Simulation summary

ordered H2Cd0.5Zn0.5O2 in P2/m, monoclinic, 2D slab, 2 ML | PBEsol+D3 | electron affinity: 1.8 eV
WN in P63/mmc, hexagonal | PBE (remark: doubtful: it includes the strain energy of another functional's geometry) | ΔEf: -0.2 eV atom⁻¹; vs experiment: WN (δ, WC-type, P-6m2): formation enthalpy -24.5 kJ/mol (298 K)
nadorite (PbSbO2Cl), (100) facet, thickness t = 5.7 Å | r²SCAN+rVV10 | electron affinity: 4.2 eV
TiTaSiGe in Cm, (010) surface, 5.3 Å film | PBE | electronic density of states near the Fermi level (within about 0.2 eV): 0.830 states/eV per atom
ordered Sn0.5Ge0.25Si0.25O2 in C2/m, monoclinic, neutral silicon antisite on the tin site (SiSn), 36-atom host supercell | PBE+D3 | theoretical largest gap near EF: 0.807 eV | theoretical E_gap (HOMO-LUMO): 0.807 eV
Ga4TeSSe2 in P3m1, Sb substituting for S, 1 in 4 | PET-OMat-S (machine-learned potential) (remark: doubtful: it includes the strain energy of another functional's geometry) | substitutional energy: 1.5 eV
ordered Hf0.2Ti0.8Se2 in P-3m1, trigonal, antimony substituting for selenium (SbSe) (site 4 of 5), 3.33% Sb doping | LDA | electronic density of states near the Fermi level (within about 0.4 eV): 0.384 states/eV per atom
eta-Hf3N2 in R-3m, neutral Hf vacancy (3-fold site), 35-atom cell, N-rich | SevenNet-0 (machine-learned potential) | formation energy: -0.2 eV
InAlCTe in R3m, rhombohedral, (11-20) facet, thickness t = 7.7 Å | PBE | theoretical direct band gap: 1.074 eV
ordered Hg0.2Zn0.8S in R3m, rhombohedral, (11-20) facet, thickness t = 7.7 Å | PBEsol+D3(BJ) | electron affinity: 3.9 eV
InGa3Al2N6 in P3m1, trigonal, cadmium substituting for aluminum (CdAl) (site 2 of 2), 1 in every 6 substituted | PBEsol | unit-cell parameter a: 3.235 Å | unit-cell edge length c: 15.84 Å | average distance from the dopant site to its 4 nearest neighbors: 2.217 Å | change in average atomic volume: 2.250 %
Cr2PAs in Pmn21, (100) surface, 6.2 Å film | PBE (remark: doubtful) | electron work function: 4.3 eV
Ni3Zn2O8 in P63mc, hexagonal, neutral missing zinc atom (VZn) (4-fold site), 26-atom host supercell | r²SCAN | average outward displacement of the defect's nearest neighbors: 0.020 Å | maximum change in position of a host atom: 0.032 Å
In4GaP4As in Cm | PBEsol | electron effective mass: 0.04 m₀
PbSiC2 in R3m, rhombohedral, (11-20) facet, thickness t = 6.8 Å | PBE | surface energy γ: 0.3 J m-2
SbTaS2Se2 in P-6m2, hexagonal | r²SCAN | electronic density of states near the Fermi level (within about 0.4 eV): 0.517 states/eV per atom
Fe2AlO4 spinel in Fd-3m | PBE+U | electronic density of states near the Fermi level (within about 0.4 eV): 0.293 states/eV per atom | spin polarization near EF: -100 % | highest spin magnetic moment among all atomic sites: 4.145 μB
orthorhombic PbCl2, antimony substituting for lead (SbPb), 12.5% Sb doping | r²SCAN | unit-cell parameter a: 7.753 Å | b: 4.615 Å | unit-cell edge length c: 9.191 Å | average distance from the dopant site to its 7 nearest neighbors: 3.141 Å | change in average atomic volume: 2.992 %
CoNiCu in P3m1, trigonal, neutral cobalt antisite on the copper site (CoCu), 27-atom host supercell, chemical potentials taken from the elemental phases | LDA | formation energy: 0.2 eV
Ge5C3 in P-43m | MACE-MPA-0 (machine-learned potential) | isotropic shear modulus μ (Hill approximation): 60.06 GPa | polycrystalline Young's modulus (Hill): 161.9 GPa | highest zone-center phonon frequency of the computed cell: 537.8 cm⁻¹ | ΔE_mix vs. Fd-3m C and Fd-3m Ge: 505.0 meV per atom | Poisson's ratio from the Hill-averaged bulk and shear moduli: 0.348 | hardness (Vickers, empirical estimate): 9.069 GPa
AuSb2 in Pa-3, cubic, (001) facet, thickness t = 10.2 Å | r²SCAN+D4 | electron work function: 4.4 eV
α-GeSe, 2D slab, 3 ML | HSE06@PBE | E_vac − E_VBM: 4.8 eV; vs experiment: GeSe (orthorhombic (GeS-type, Pnma)): ionisation energy 5.47 eV (photoemission)
CdHgZnTe3, slab cut parallel to the (010) plane, ~9 Å thick ({100} of the parent tetragonal lattice) | PBE | electron affinity: 4.1 eV
BiSbSe3 in Cc, monoclinic, (010) facet, thickness t = 7.5 Å | PBE | electron affinity: 3.8 eV
PbSnS2 in Pmc21, orthorhombic, (110) facet, thickness t = 11.9 Å | PBE | E_vac − E_VBM: 4.4 eV
Ga2CO in P3m1, trigonal, neutral missing gallium atom (VGa) (next to 3 C and 1 O), 36-atom host supercell | PBEsol (remark: doubtful: the average over energy may be far from the value at the Fermi level itself, and can even change the other way) | electronic density of states near the Fermi level (within about 0.4 eV): 0.127 states/eV per atom
wurtzite AlP in P63mc, hexagonal | HSE03 | theoretical electronic band gap: 2.5 eV; vs experiment: AlP (phase not stated): band gap 2.5 eV (at 0 or 4 K)
epsilon-FeSi-type NiSi, (001) facet, thickness t = 11.2 Å | PET-OMat-S (machine-learned potential) | surface energy γ: 0.8 J m-2
K2S in Fm-3m, cubic | PBEsol | theoretical largest gap near EF: 2.227 eV | theoretical E_gap (HOMO-LUMO): 2.227 eV
Si2CGe in P3m1, (11-20) surface, 6.8 Å film | PBEsol (remark: doubtful: the gap is so narrow that the bands may be crossed or inverted) | theoretical electronic band gap: 0.1 eV
ordered Mg0.5Zn0.5O in P-4m2, tetragonal | PBEsol | elastic constant C44: 69.91 GPa
ordered Sb2S1.5Se1.5 in Pm, monoclinic, 2D slab, 2 ML | PBE+D3(BJ) | average nearest-neighbor distance: 2.590 Å | height difference Δz between the highest and lowest atoms: 10.95 Å | average layer-to-layer distance: 5.787 Å